DFT results

| crystal | symmetry | system | measured | method | remark | volume per atom [A^3/atom] |
|---|---|---|---|---|---|---|
| HfGeO4 (hafnium germanate) | P2_12_12 | - | HfGeO4 (I41/a): volume = 10.34 Å³/atom (diffraction) | PBEsol | - | 10.6 |
| AlBN2 | P3m1 | - | - | PBE | - | 8.4 |
| Pb2CGe | P-4m2 | - | - | LAK | - | 26.9 |
| ZrTaGe2 | Pmmm | - | - | PET-MAD-S 1.6 (machine-learned potential) | - | 17.9 |
| AuBiCl4 | Cmmm | at 3 GPa | - | PBE+D3(BJ) | - | 26.4 |
| Ga4P3Sb | Amm2 | +1% uniaxial strain along [100] | - | LAK | - | 23.4 |
| Cs4SnPI3 | P-6m2 | - | - | PBE | - | 58.5 |
| bixbyite In2O3 | Ia-3 | -2% biaxial strain in the (001) plane | unstrained In2O3 (Ia-3): volume = 12.94 Å³/atom (diffraction) | r²SCAN | - | 12.9 |
| PtS2 (platinum disulphide) | P-3m1 | - | volume = 18.26 Å³/atom (diffraction) | r2SCAN+rVV10 | doubtful: it relaxed to a cell whose proportions differ from the given one's by over 8% | 18.7 |
| wurtzite gallium mononitride | - | at 8 GPa | GaN (P63mc) at ambient pressure: volume = 11.52 Å³/atom (diffraction) | Stillinger-Weber (force field) | - | 11.1 |
| CuPt-type InGaAs2 | - | -1% biaxial strain in the (0001) plane | - | PET-OMAD-S (machine-learned potential) | - | 25.1 |
| L11 PtAg | R-3m | - | - | PBEsol | - | 15.6 |
| Mg2InGa3O8 | R-3m | +0.8% biaxial strain in the (0001) plane | - | MACE-MPA-0 (machine-learned potential) | - | 11.5 |
| In2PAs | P-4m2 | +2% biaxial strain in the (110) plane | - | PET-OMAD-S (machine-learned potential) | - | 27.2 |
| Ir2NiCuAl4 | Cmmm | - | - | PBE | - | 13.2 |
| ZnTe (zinc telluride) | P6_3mc | - | ZnTe (F-43m): volume = 28.08 Å³/atom (diffraction) | Stillinger-Weber (force field) | - | 28.4 |
| Ca4PBiO | I4mm | - | - | r²SCAN | - | 24.4 |
| SnSiO4 | P2 | +1.5% uniaxial strain along [100] | - | MACE-MPA-0 (machine-learned potential) | - | 14.9 |
| In3Ag5O4 | C2/m | at 5 GPa | - | MACE-MPA-0 (machine-learned potential) | - | 16.5 |
| Pb2TiTaO6 | P4/mmm | +0.5% uniaxial strain along [100] | - | SevenNet-l3i5 (machine-learned potential) | - | 13.3 |
| LiAgIn2 | F-43m | - | - | PBEsol | - | 19.7 |
| Al3GaAs4 | P-43m | -0.75% biaxial strain in the (111) plane | - | PBEsol | - | 22.6 |
| MoVTe2Se2 | P3m1 | +1.5% biaxial strain in the (0001) plane | - | rev-vdW-DF2 | - | 23.1 |
| Si2CGe | P3m1 | +1% biaxial strain in the (0001) plane | - | PBEsol | - | 15.3 |
| SnGeSi6 | R3m | - | - | SevenNet-0 (machine-learned potential) | - | 22.2 |
| TiO2 (titanium(IV) oxide) | P3_121 | +1% uniaxial strain along [11-20] | unstrained TiO2 (P42/mnm): volume = 10.38 Å³/atom (diffraction) | GFN1-xTB (tight binding) | - | 17.1 |
| 4H-zinc(II) sulfide | - | +1.6% biaxial strain in the (0001) plane | unstrained ZnS (4-layer polytype, P63mc): volume = 19.81 Å³/atom (diffraction) | PBEsol | - | 19.7 |
| TiV2WN4 | Pmm2 | +1.6% biaxial strain in the (001) plane | - | GFN1-xTB (tight binding) | - | 8.3 |
| TiTaAlC | P-3m1 | - | - | PET-OMat-S (machine-learned potential) | - | 14.3 |
| TiTaCN | R3m | - | - | r²SCAN | - | 10.4 |
| CuAlTe2 (copper aluminium ditelluride) | P3m1 | -3% biaxial strain in the (0001) plane | - | LAK | - | 27.7 |
| NiFe7B4 | Cmm2 | - | - | PET-OMat-S (machine-learned potential) | - | 9.0 |